Computed values

Ta4RhAl (I422) by DFT (r2SCAN) => ΔE_f -0.2 eV atom⁻¹
Ag2InGaS4 (I-42m) by DFT (r2SCAN) => ΔE_f -0.6 eV atom⁻¹
Co3Ni5 (I-4m2) by DFT (LDA) (remark: doubtful: it includes the strain energy of another functional's geometry) => ΔE_f 0.0 eV atom⁻¹
SrBaGe4O6 (Amm2, no. 38) by SevenNet-l3i5 (machine-learned potential) => ΔE_f -1.9 eV atom⁻¹
BiAs2InSe2Te4 (Pm, no. 6) by r2SCAN+rVV10 => ΔE_f -0.1 eV atom⁻¹
LuK3H2F4 (C2/m, no. 12) by vdW-DF-C09 (remark: doubtful: it includes the strain energy of another functional's geometry) => ΔE_f -2.5 eV atom⁻¹
Ti2ZrCr2CO4 (Imm2, no. 44) by DFT-PBEsol (remark: doubtful) => ΔE_f -1.8 eV atom⁻¹
Hg2CsP (I4_1/amd, no. 141) by MACE-MPA-0 (machine-learned potential) (remark: doubtful: it relaxed to a cell whose proportions differ from the given one's by over 8%) => ΔE_f 0.1 eV atom⁻¹
AgPd2Sr2 (C2/c, no. 15) by PET-OMAD-S (machine-learned potential) => ΔE_f -0.5 eV atom⁻¹
Fe7Mn (Im-3m, no. 229) by PET-OMat-S (machine-learned potential) => ΔE_f 0.0 eV atom⁻¹
C3H7NO2 (P-1, no. 2) by DFT (LDA) (remark: doubtful: it includes the strain energy of another functional's geometry) => ΔE_f -0.6 eV atom⁻¹ [measured: formation enthalpy = -517.1 kJ/mol]
LuPtC2 (P4/nmm) by DFT-PBEsol => ΔE_f -0.1 eV atom⁻¹
GaY2Sc2As5 (R-3m, no. 166) by hybrid DFT (HSE06) (remark: doubtful: it includes the strain energy of another functional's geometry) => ΔE_f -1.3 eV atom⁻¹
KSbSeTe (R3m, no. 160) by LAK => ΔE_f -0.6 eV atom⁻¹
CaSr2Ba3O6 (C2, no. 5) by hybrid DFT (HSE06) => ΔE_f -2.7 eV atom⁻¹
CaMg (Pm-3m, no. 221) by DFT (r2SCAN) => ΔE_f -0.1 eV atom⁻¹
Ba2KO6Br (R-3, no. 148) by revTPSS (remark: doubtful: it includes the strain energy of another functional's geometry) => ΔE_f -1.4 eV atom⁻¹
Ti2CeB2 (I4/mmm, no. 139) by DFT-PBEsol => ΔE_f -0.3 eV atom⁻¹
HfCd (P4/nmm) by DFT (r2SCAN) => ΔE_f -0.1 eV atom⁻¹
SnCu4Mg3 (I4/mmm, no. 139) by DFT (LDA) => ΔE_f 0.0 eV atom⁻¹
NiFeB2 (Amm2, no. 38) by r2SCAN+rVV10 (remark: doubtful: it includes the strain energy of another functional's geometry) => ΔE_f -0.3 eV atom⁻¹
C12H16NiO2S8 (P-1, no. 2) by HSE06+D3(BJ) => ΔE_f -0.1 eV atom⁻¹
Bi2Ti3TaP2 (P3m1, no. 156) by r2SCAN+rVV10 => ΔE_f -0.7 eV atom⁻¹
Ti3V2Si4 (P2_1/c, no. 14) by MS-PBEl (remark: doubtful: it includes the strain energy of another functional's geometry) => ΔE_f -0.5 eV atom⁻¹